Calculated properties

1. monoclinic Ga3AlPAs3 (No. 8): PBEsol volume 22.1 Å³ per atom
2. SnGe3O8 (Pmmm): PBEsol volume 10.1 Å³ per atom
3. indium orthovanadate-III: MACE-MPA-0 (machine-learned potential) volume 14.4 Å³ per atom; vs experiment: volume 13.53 Å³/atom (diffraction)
4. monoclinic Hf3ZrS5Se3 (No. 6): PET-MAD-S 1.6+D3(BJ) (machine-learned potential) volume 23.5 Å³ per atom
5. θ-CuGa2 (No. 123): PBEsol volume 15.1 Å³ per atom; vs experiment: volume 15.59 Å³/atom (diffraction)
6. tetragonal TlGaSe2 (thallium gallium selenide) (No. 140): r2SCAN volume 26.7 Å³ per atom; vs experiment: volume 26.01 Å³/atom (diffraction)
7. cubic CoFe (No. 221): PBEsol volume 10.9 Å³ per atom; vs experiment: volume 11.66 Å³/atom (diffraction)
8. trigonal Cu2Al3 (No. 164): PBE volume 15.0 Å³ per atom
9. cubic AlN (aluminium nitride) (No. 216): PET-OMat-S (machine-learned potential) volume 10.7 Å³ per atom; vs experiment: AlN (P63mc): volume 10.43 Å³/atom (diffraction)
10. rock-salt magnesium selenide (No. 225): optB88-vdW volume 21.3 Å³ per atom
11. trigonal YSc3In4Al4N12 (No. 156): r2SCAN volume 11.0 Å³ per atom
12. monoclinic PbSnS2 (No. 12): PBEsol volume 24.7 Å³ per atom
13. wurtzite CdTe (P63mc): PBE volume 36.3 Å³ per atom; vs experiment: CdTe (F-43m): volume 34.01 Å³/atom (diffraction)
14. trigonal BaSi2 (P-3m1): PET-OMAD-S (machine-learned potential) volume 24.6 Å³ per atom; vs experiment: volume 25.20 Å³/atom (diffraction)
15. orthorhombic Ta2V2CN3 (No. 42): r2SCAN volume 9.9 Å³ per atom
16. rhombohedral Cs2ZnS2O6 (No. 166): PBE (remark: doubtful: it relaxed to a cell whose proportions differ from the given one's by over 8%) volume 18.8 Å³ per atom